{"compound": "Cd6SSe5", "space_group": "Cm", "method": "DFT-PBEsol", "calculated Eg^dir [eV]": 0.459}
{"compound": "SnC2O6", "space_group": "C2", "method": "HSE06@PBE", "calculated Eg^dir [eV]": 5.198}
{"compound": "γ-tellurium(IV) oxide", "space_group": "P212121", "system": "+0.8% uniaxial strain parallel to [100]", "method": "HSE06@PBE", "calculated Eg^dir [eV]": 4.369, "lab value": "unstrained TeO2 (alpha-TeO2 (paratellurite), P41212): smallest direct gap = 3.79 eV (powder, diffuse reflectance spectroscopy)"}
{"compound": "MoSe8W3", "space_group": "Pmm2", "system": "biaxial ε∥ = +1.5%, (010) plane", "method": "DFT-PBE", "calculated Eg^dir [eV]": 1.158}